Computed values

Within GGA-PBEsol, rhombohedral perovskite NbKO3 (+0.75% uniaxial strain along [1-100]) (remark: doubtful: the cells may differ in a second way, such as a distortion that only some of them made, so their differences needn't come from the stated change) is found to have an energy difference ΔE with respect to the unstrained lattice of 0.099 meV per atom and a σ_uniaxial (tensile > 0) of 0.529 GPa.

Within optPBE-vdW, Ti3Si4 (I4/mmm) (on the lattice of W3Si4) is found to have a calculated band gap of 0.0 eV.

Within PET-OMat-S (machine-learned potential), NbRb2CsSe3Te (Cm) is found to have a volume per atom of 42 Å^3/atom.

ScGe (Cmcm) was studied in PET-OMat-S (machine-learned potential) (remark: without LO-TO splitting), where its maximum zone-center phonon frequency (no LO-TO splitting) equals 259 cm^-1.

Within N12, Ca2CN2Cl2 (C2/m) (remark: without LO-TO splitting) is found to have a maximum zone-center phonon frequency (no LO-TO splitting) of 2134 cm^-1.

AlPb3 (Pm-3m) was studied in r2SCAN+rVV10, where its calculated band gap equals 0.0 eV.

Within r2SCAN meta-GGA, PdCoHf4 (P4/mmm) is found to have a DOS near EF (about ±0.2 eV) of 0.756 states/eV per atom, a spin polarisation of the electronic states near the Fermi level of 3.00 % and a highest spin moment of any atom of 1.353 μ_B.

Within r2SCAN meta-GGA, CsCl-type RhMn (+2.4% biaxial strain in the (110) plane) (remark: without LO-TO splitting) is found to have a maximum zone-center phonon frequency (no LO-TO splitting) of 235 cm^-1.

Within HSE03, PbNi4Sc (Cmmm) (on the lattice of ScNi4Ga) (remark: without LO-TO splitting) is found to have a maximum zone-center phonon frequency (no LO-TO splitting) of 425 cm^-1.

Within HSE06 hybrid DFT, InLuYO2 (I4mm) is found to have an E_form of -2.6 eV/atom.

HfTiRuPtSb2 (Cc) was studied in r2SCAN meta-GGA, where its calculated band gap equals 1.2 eV.

alpha-TeO2 (P4_12_12) (-3% biaxial strain in the (110) plane) was studied in r2SCAN meta-GGA, where its calculated direct band gap equals 3.402 eV. Measurements on unstrained TeO2 (alpha-TeO2 (paratellurite), P41212) find a smallest direct gap of 3.79 eV (powder, diffuse reflectance spectroscopy).

ScHg2CuSe4 (I-4) (on the lattice of CuHg2AlSe4) was studied in r2SCAN meta-GGA, where its calculated direct band gap equals 1.077 eV.

Within vdW-DF2, MgCaBa (Imma) is found to have a volume per atom of 42 Å^3/atom.

ferroelectric LiNbO3 (R3c) was studied in vdW-DF3-opt1, where its calculated band gap equals 3.5 eV. Experiment gives it an optical gap of 3.68 eV (direct, stoichiometric composition).

Within PBEsol+D3(BJ)-ATM+SOC, AgKPo (P4/nmm) is found to have a volume per atom of 29 Å^3/atom.

Within vdW-DF3-opt2, Ca3Al2Te6 (R3) is found to have a calculated direct band gap of 1.003 eV.

SrPd2Pt2Ag (Imm2) was studied in PET-OMAD-S (machine-learned potential), where its bulk modulus equals 135 GPa.

Within MACE-MPA-0 (machine-learned potential), α-Ti (P6_3/mmc) is found to have a volume per atom of 17 Å^3/atom. As measured, it has a volume of 17.66 Å³/atom (diffraction).

Within vdW-DF-cx, Pt2SnHfSe8 (P2/m) (+1.2% uniaxial strain along [100]) (remark: doubtful: the gap is so narrow that the bands may be crossed or inverted) is found to have a calculated direct band gap of 0.458 eV.

Within r2SCAN-L, Zn3HgMg2S6 (P3m1) is found to have a directional harmonic mean hole mass ⟨1/mh*⟩⁻¹ of 0.577 m_0.

Sc2N (P63mc) (+2.4% biaxial strain in the (11-20) plane) was studied in r2SCAN meta-GGA, where its DOS near EF (about ±0.2 eV) equals 0.751 states/eV per atom, its energy difference ΔE with respect to the unstrained lattice equals 12.86 meV per atom and its average in-plane stress (tensile positive) equals 5.093 GPa.

FeCuSrB2 (I-4m2) was studied in GGA-PBEsol (remark: without LO-TO splitting), where its maximum zone-center phonon frequency (no LO-TO splitting) equals 625 cm^-1.

Within DFT-LDA, zinc-blende GaP (F-43m) is found to have a volume per atom of 20 Å^3/atom. Measurements on it find a volume of 20.24 Å³/atom (diffraction).